Calculated properties

Be3ZnS2Se2 (R3m), -4.5% biaxial strain in the (0001) plane, other dimensions held | DFT (r2SCAN) (remark: without LO-TO splitting) | highest-frequency Γ mode without LO–TO splitting 661 cm^-1
Sr2HfPtO6 (C2/m) | DFT (PBEsol) (remark: without LO-TO splitting) | highest-frequency Γ mode without LO–TO splitting 804 cm^-1
Rb2MgCdAs2 (P-4m2) | DFT (PBEsol) (remark: without LO-TO splitting) | highest-frequency Γ mode without LO–TO splitting 258 cm^-1
TaRuAs (F-43m) | DFT (PBEsol) (remark: without LO-TO splitting) | highest-frequency Γ mode without LO–TO splitting 248 cm^-1
ScGe (scandium monogermanide) (Cmcm), +1.6% biaxial strain in the (001) plane | DFT (r2SCAN) (remark: without LO-TO splitting) | highest-frequency Γ mode without LO–TO splitting 259 cm^-1
Al2BP3 (I-4m2) | DFT (r2SCAN) (remark: without LO-TO splitting) | highest-frequency Γ mode without LO–TO splitting 649 cm^-1
Sc2Fe2Al (Immm) | MACE-MPA-0 (machine-learned potential) (remark: without LO-TO splitting) | highest-frequency Γ mode without LO–TO splitting 323 cm^-1
Rb2PbZnF6 (Fm-3m), at 2.5 GPa | DFT (r2SCAN) (remark: without LO-TO splitting) | highest-frequency Γ mode without LO–TO splitting 518 cm^-1
L12 PtAu3 | HSE12s (remark: without LO-TO splitting) | highest-frequency Γ mode without LO–TO splitting 153 cm^-1
CsYS2 (P63/mmc) | PET-OMat-S (machine-learned potential) (remark: without LO-TO splitting) | highest-frequency Γ mode without LO–TO splitting 295 cm^-1
AlSb (aluminum antimonide) (P42/mnm), on the lattice of GaSb | optB88-vdW (remark: without LO-TO splitting) | highest-frequency Γ mode without LO–TO splitting 314 cm^-1; vs measured: unstrained AlSb (F-43m): highest zone-centre phonon 319 cm⁻¹ (infrared reststrahlen reflectivity)
Te3SeO8 (C2), at 8 GPa | hybrid DFT (HSE06) (remark: without LO-TO splitting) | highest-frequency Γ mode without LO–TO splitting 855 cm^-1
ZnLaAg2 (R-3m), on the lattice of MgLaAg2 | PET-OMAD-S (machine-learned potential) (remark: without LO-TO splitting) | highest-frequency Γ mode without LO–TO splitting 132 cm^-1
Cd3HgS2Se2 (R3m) | DFT (PBEsol) (remark: without LO-TO splitting) | highest-frequency Γ mode without LO–TO splitting 277 cm^-1
Si (silicon) (Ia-3), +1% biaxial strain in the (110) plane | DFT (PBEsol) (remark: without LO-TO splitting) | highest-frequency Γ mode without LO–TO splitting 447 cm^-1; vs measured: unstrained Si (Fd-3m): highest zone-centre phonon 520 cm⁻¹ (Raman scattering)
Cd4SnTe5 (R-3m) | DFT (r2SCAN) (remark: without LO-TO splitting) | highest-frequency Γ mode without LO–TO splitting 144 cm^-1
GeSi10C (P3m1), -3% biaxial strain in the (0001) plane, other dimensions held | MACE-MPA-0 (machine-learned potential) (remark: without LO-TO splitting) | highest-frequency Γ mode without LO–TO splitting 671 cm^-1
HgZn4STe4 (R3m), +1% uniaxial strain along [1-100] | Stillinger-Weber (force field) (remark: without LO-TO splitting) | highest-frequency Γ mode without LO–TO splitting 393 cm^-1
Co2PdSn4 (R-3m), +1.5% biaxial strain in the (0001) plane | MACE-MPA-0 (machine-learned potential) (remark: without LO-TO splitting) | highest-frequency Γ mode without LO–TO splitting 190 cm^-1
MgHg2ZnTe4 (R3m) | hybrid DFT (HSE06) (remark: without LO-TO splitting) | highest-frequency Γ mode without LO–TO splitting 263 cm^-1
MgHgZn3S3Te2 (Cm) | hybrid DFT (HSE06) (remark: without LO-TO splitting) | highest-frequency Γ mode without LO–TO splitting 335 cm^-1
VAl2 (Cmmm) | hybrid DFT (HSE06) (remark: without LO-TO splitting) | highest-frequency Γ mode without LO–TO splitting 410 cm^-1
In5AlAs2Sb4 (P3m1) | DFT (r2SCAN) (remark: without LO-TO splitting) | highest-frequency Γ mode without LO–TO splitting 343 cm^-1
Sr2SnAgN (P4/mmm) | PET-OMAD-S (machine-learned potential) (remark: without LO-TO splitting) | highest-frequency Γ mode without LO–TO splitting 348 cm^-1